Simulation summary

- cubic PbTiO3 [Pm-3m], started as Pm-3m: HSE calculated bandgap 2.69 eV
- layered hexagonal scandium(III) nitride: GGA-PBE calculated bandgap 0.47 eV [observed: ScN (Fm-3m): band gap 0.9 eV]
- YGa7N8 [No. 65]: GGA-PBE calculated bandgap 0.00 eV
- Si3CO8 [C2/m], at 4 GPa: HSE06@PBE calculated bandgap 5.23 eV
- InS, sheet: r²SCAN+rVV10 calculated bandgap 2.36 eV
- WSSe [No. 164]: GLLB-SC calculated bandgap 1.20 eV [observed: WSSe (P3m1): optical gap 1.9 eV (film, 1 layer, 0 K, photoluminescence)]
- Ru2ClBr5 [No. 38], uniaxial strain ε = -1% along [100]: PBE+D3(BJ) calculated bandgap 0.00 eV
- HfTiGe2O8 [No. 119]: optB88-vdW calculated bandgap 2.71 eV
- PbBi2Te4, free-standing 2D crystal: r²SCAN calculated bandgap 1.32 eV
- w-boron nitride: GW (G₀W₀@PBE) calculated bandgap 6.75 eV [observed: BN (hexagonal (h-BN), P63/mmc): band gap 5.8 eV (reflection)]
- AlW3Mo4 [No. 3], +1.2% shear deformation between [010] and [100]: r²SCAN+rVV10 calculated bandgap 0.00 eV
- zinc tin diphosphide [No. 122], constrained to the ZnSnAs2 lattice: mBJ calculated bandgap 1.11 eV [observed: unstrained ZnSnP2 (I-42d): band gap 1.62 eV]
- cadmium monosulfide [No. 186]: LDA calculated bandgap 0.96 eV [observed: CdS (phase not stated): band gap 2.4 eV (bulk macrocrystals)]
- rhombohedral cesium tribromogermanate [No. 160]: r²SCAN+D3(BJ) calculated bandgap 0.69 eV
- Ta2V3Si [No. 194], (0001) in-plane biaxial strain of +4.5%, no out-of-plane cell relaxation: r²SCAN calculated bandgap 0.00 eV
- PbSe [Cmcm]: HSE calculated bandgap 1.25 eV [observed: PbSe (halite, Fm-3m): band gap 0.26 eV (298 K)]
- ThCu2Sn2 [No. 129]: optB88-vdW calculated bandgap 0.00 eV
- gray selenium (Se): r²SCAN+D3(BJ) calculated bandgap 1.08 eV [observed: band gap 1.8 eV (grey (trigonal))]
- NbW3Se8 [Pmm2]: optB88-vdW calculated bandgap 0.00 eV
- 2H-aluminium nitride: HSE calculated bandgap 5.56 eV [observed: band gap 6.2 eV (wurtzite, 300 K, direct)]
- sodium hexafluoroscandate [No. 225]: GW (G₀W₀@PBEsol) calculated bandgap 9.45 eV
- Ag5BiS4Cl2 [No. 38]: r²SCAN calculated bandgap 0.17 eV
- Ba2TiSnO6 [No. 225]: PBEsol+U calculated bandgap 2.95 eV
- TaNb6C7 [No. 187], constrained to the TaNb6N7 lattice: GGA-PBE calculated bandgap 0.00 eV
- RbLiMgF4 [P4/mmm]: PW91 calculated bandgap 5.54 eV
- potassium metaantimonate [No. 62], -1.2% biaxial strain parallel to (100): r²SCAN calculated bandgap 0.28 eV
- zirconium nitride fluoride [No. 216]: HSE calculated bandgap 4.69 eV
- Li4Cl3Br [No. 166], at 2 GPa: GGA-PBEsol calculated bandgap 5.10 eV
- MgZn3O4 [P3m1], -3% uniaxial strain along [0001]: HSE06@PBE calculated bandgap 2.95 eV [observed: Mg0.25Zn0.75O (alloy, wurtzite, P63mc): band gap 3.8 eV (film, 300 K, optical absorption)]
- B19 WIr, +3.38% shear deformation between [001] and [010]: LAK calculated bandgap 0.00 eV
- half-Heusler LuNiSb [No. 216], +3.6% biaxial strain parallel to (111): LDA calculated bandgap 0.00 eV
- HgZn5Se6 [Pm], +2% biaxial strain in the (001) plane: HSE06@PBE calculated bandgap 1.56 eV